Simulation summary

When ZrGaAl$_2$ (space group Fmmm, No. 69) is calculated with HSE06, the atomic volume is 17.5 Å3/atom.
When Ga$_3$B$_2$P$_5$ (space group Imm2, No. 44) is calculated with AM05, the atomic volume is 16.3 Å3/atom.
When SiTeS (space group I2$_1$2$_1$2$_1$, No. 24) is calculated with PET-MAD-S 1.6 (machine-learned potential), the atomic volume is 28.3 Å3/atom.
When MoRu2Cu (space group P4/mmm) is calculated with r2SCAN, the atomic volume is 13.7 Å3/atom.
We ran HSE06 on EuLaPt2Zn2 (space group P-3m1) and found that its atomic volume is 23.0 Å3/atom.
When Ca$_2$PdNiZn (space group Imm2, No. 44) ((001) biaxial strain, ε = +1.5%) is calculated with HSE12s, the atomic volume is 21.1 Å3/atom.
When Mg3SSeTe (space group Cm) is calculated with PET-MAD-S 1.6 (machine-learned potential), the atomic volume is 27.2 Å3/atom.
We ran r2SCAN+SOC on Ca$_2$HfSe$_4$ (space group I4/mmm, No. 139) and found that its atomic volume is 27.9 Å3/atom.
When VRu$_2$Zn (space group P4/mmm, No. 123) (-0.5% strain applied along the [110] axis) is calculated with MS-B86bl, the atomic volume is 13.3 Å3/atom.
When Ba$_4$LiZn (space group P4/mmm, No. 123) is calculated with r2SCAN+SOC, the atomic volume is 47.1 Å3/atom.
When nickel germanide (space group Pmmn, No. 59) is calculated with LDA, the atomic volume is 12.4 Å3/atom. Experiment gives NiGe (Pnma) a volume of 13.40 Å³/atom (diffraction).
When Ta$_4$Cr$_3$ (space group P6/mmm, No. 191) is calculated with PBEsol, the atomic volume is 15.1 Å3/atom.
We ran PET-MAD-S 1.6 (machine-learned potential) on BaMg$_2$Zn$_2$ (space group I4/mmm, No. 139) and found that its atomic volume is 25.8 Å3/atom.
When Ag$_3$AlGa$_2$O$_6$ (space group C2/m, No. 12) is calculated with PBEsol, the atomic volume is 11.6 Å3/atom.
When CoPt$_3$ (space group C2/m, No. 12) is calculated with r2SCAN, the atomic volume is 14.5 Å3/atom. As measured, CoPt3 (Pm-3m) has a volume of 14.06 Å³/atom (diffraction).
We ran HSE06 on Rh2CuAl3 (space group P3m1) and found that its atomic volume is 14.1 Å3/atom.